Computed values

We ran PBE on Lu2AlGaO6 (R3, No. 146) and found that its LuAlO3–LuGaO3 mixing energy (R32 endmembers as reference) is -3.178 meV/atom. When a neutral vacant bromine site in a sheet of TaAsBr (36 atoms per supercell) is calculated with PBE, the z_max − z_min of the atomic positions is 3.946 Å, the average outward movement of the atoms coordinating the defect site is 0.805 Å and the maximum displacement of a host atom from its unrelaxed position is 1.151 Å. When a neutral vacant oxygen site (site 1 of 4) in HfNbTi2O8 (Cmm2, No. 35) (24 atoms per supercell) is calculated with PBEsol (remark: doubtful), the average DOS within approximately ±0.4 eV of the Fermi level is 0.369 states/eV per atom and the spin polarisation near the Fermi level is 39.16 %. We ran HSE06+D3(BJ) on In substituting for Ge in Th2SiGeO8 (I-4m2) (1 in 4) and found that its calculated widest gap in the density of states around E_F is 5.736 eV, its calculated gap between the highest occupied and lowest unoccupied levels is 0.000 eV, its M_tot per cell is 1 Bohr magnetons and its maximum local spin moment is 0.062 Bohr magnetons. When a freestanding sheet of 1T-vanadium ditelluride (P-3m1, No. 164) (1-layer-thick film) is calculated with rev-vdW-DF2, the net magnetization is 0.24 μ_B/atom. When a scandium atom occupying a vanadium lattice site in a sheet of V2CO2 (1/8 substitution) is calculated with r2SCAN, the average DOS within approximately ±0.4 eV of the Fermi level is 0.445 states/eV per atom, the spin polarisation near the Fermi level is 46.40 %, the M_tot per cell is 3.39 Bohr magnetons and the maximum local spin moment is 0.851 Bohr magnetons. We ran r2SCAN on a (100) film of Mo2SiGe (about 10 Å thick, with V for the outermost Mo) and found that its WF is 4.17 eV. When a (110)-oriented surface of SnSeS (Imma, No. 74) (d_slab = 10.8 Å) is calculated with r2SCAN, the surface energy σ is 0.33 J/m^2. We ran HSE06 on ordered AlAs0.5Sb0.5 (R3m, No. 160) and found that its calculated minimum direct band gap is 1.118 eV. When a freestanding sheet of Bi3SbTe6 (Cm, No. 8) (1-layer-thick film) is calculated with HSE06@PBE, the VBM depth below vacuum is 5.44 eV. When Ag substituting for Na in Cs2NaAlCl6 (Fm-3m) (1 in 4) is calculated with PBEsol, the a is 10.17 Å, the average of the 6 shortest interatomic distances from the doping site is 2.720 Å and the change in average atomic volume is -0.878 %. We ran PBE on an iron atom occupying a titanium lattice site in BaPbTi2O6 (Imm2, No. 44) (12.5% Fe doping) and found that its a is 5.765 Å, its lattice parameter b is 7.835 Å, its lattice parameter c is 5.865 Å, its average of the 4 shortest interatomic distances from the doping site is 1.860 Å and its change in average atomic volume is -0.209 %. We ran HSE06@PBE on zinc metastannate (ZnSnO3) (C2/m, No. 12) and found that its calculated minimum direct band gap is 2.447 eV. Experiment gives ZnSnO3 (R-3) an optical gap of 3.7 eV (at an unstated temperature, by optical absorption). When a (001)-oriented surface of SnSTe (F-43m, No. 216) (d_slab = 5.6 Å) is calculated with PBE, the mean nearest-neighbour (NN) spacing is 2.684 Å, the film thickness t from the outermost nuclear positions is 2.881 Å and the shortest interatomic contact is 2.534 Å. When a sheet of InSb (P4/nmm) (2 layers) is calculated with PBE, the WF is 4.63 eV. Experiment gives InSb (zinc blende, F-43m) a work function of 4.77 eV. We ran PBE on a (100)-oriented surface of tetragonal tungsten trioxide (P4/ncc, No. 130) (d_slab = 7.9 Å) and found that its electron affinity (EA) is 6.95 eV. Measurements on WO3 (P21/c) find an electron affinity of 6.4 eV. When ordered Sn0.25Si0.25Ge0.5 (R3m, No. 160) is calculated with PBE, the cell volume per atom is 25.8 Å³ per atom. When SiP (C2/m) is calculated with rVV10, the average interlayer distance d is 6.773 Å. When a neutral oxygen interstitial defect in ordered Ge2.5Si0.5N4 (Pm, No. 6) (28-atom simulation cell, with respect to the elemental phases) is calculated with PBE, the energy of formation is 1.28 eV. When a nitrogen atom occupying a carbon lattice site (site 5 of 7) in 21R-silicon carbide (14.3% N doping) is calculated with GFN1-xTB (tight binding), the calculated widest gap in the density of states around E_F is 1.411 eV and the calculated gap between the highest occupied and lowest unoccupied levels is 0.000 eV. When undoped SiC (21R, R3m) is measured, the band gap is 2.86 eV (4.2 K, indirect, exciton gap (exciton binding energy not added)). We ran PET-OMAD-S (machine-learned potential) on PbSi2Ge3 (I-4m2) and found that its frequency of the lowest Γ-point optical mode (negative values denote imaginary frequencies) is 46.61 cm-1. When a neutral antimony antisite on the aluminum site in InAlPSb (Pmm2, No. 25) (32 atoms per supercell) is calculated with PBE, the average outward movement of the atoms coordinating the defect site is 0.227 Å and the maximum displacement of a host atom from its unrelaxed position is 0.434 Å. When rock-salt ScN (Fm-3m) is calculated with PET-OMat-S (machine-learned potential), the cell volume per atom is 11.5 Å³ per atom. As measured, it has a volume of 10.94 Å³/atom (diffraction). When ordered AlP0.5As0.5 (Pm, No. 6) is calculated with r2SCAN, the a is 6.825 Å, the lattice parameter b is 3.941 Å and the lattice parameter c is 9.649 Å. We ran HSE06 on a (100)-oriented surface of ordered SnSe0.5Te0.5 (C2/m, No. 12) (d_slab = 21.3 Å) (remark: doubtful: the step to a band edge, which was taken from another method's bands, may not hold here) and found that its WF is 4.04 eV. We ran PBE on La2RuFeSi2 (P-4m2, No. 115) and found that its a is 4.180 Å and its lattice parameter c is 7.156 Å. We ran PET-MAD-S 1.6 (machine-learned potential) on the (11-20) surface of CdHgSeTe (P3m1) (9.1 Å film) and found that its surface energy σ is 0.20 J/m^2. When a lead atom occupying an aluminum lattice site in ordered In0.5Al0.5Sb (R3m, No. 160) (1/7 substitution) is calculated with LDA, the ΔE_sub is 1.00 eV. When the (001) surface of rock-salt YAs (Fm-3m) (11.7 Å film) is calculated with MACE-MPA-0 (machine-learned potential), the surface energy σ is 0.73 J/m^2. When a mercury atom occupying an indium lattice site in Sr2Pd2In (P-1, No. 2) (1/6 substitution) is calculated with PBEsol, the average DOS within approximately ±0.4 eV of the Fermi level is 0.466 states/eV per atom. We ran PBEsol on the (10-10) surface of ZrTi2N3 (P-3m1) (8.0 Å film) and found that its average DOS within approximately ±0.2 eV of the Fermi level is 0.541 states/eV per atom. When ordered ZnS0.75Se0.25 (Pmm2, No. 25) is calculated with PBEsol, the ΔE_f is -0.78 eV atom⁻¹.